Simulation summary

With PBE+D3(BJ), we obtain for InP a V/N of 25.8 Å³/atom. Experiment gives InP (F-43m) a volume of 25.41 Å³/atom (diffraction).

With r2SCAN, we obtain for Ca2SrTi3O9 (space group Amm2, #38) a V/N of 11.7 Å³/atom.

Calculations on Li12Au4SO11 (space group Amm2, #38) (uniaxial strain ∥ [010]: +0.75%) with PBEsol yield an E_strained − E_unstrained of 0.178 meV/atom and a uniaxial stress (+ tensile, − compressive) of 0.713 GPa.

Calculations on AlNbO4 (space group P-4m2, #115) with SevenNet-l3i5 (machine-learned potential) yield a frequency of the lowest Γ-point optical mode (negative values denote imaginary frequencies) of -58.48 1/cm.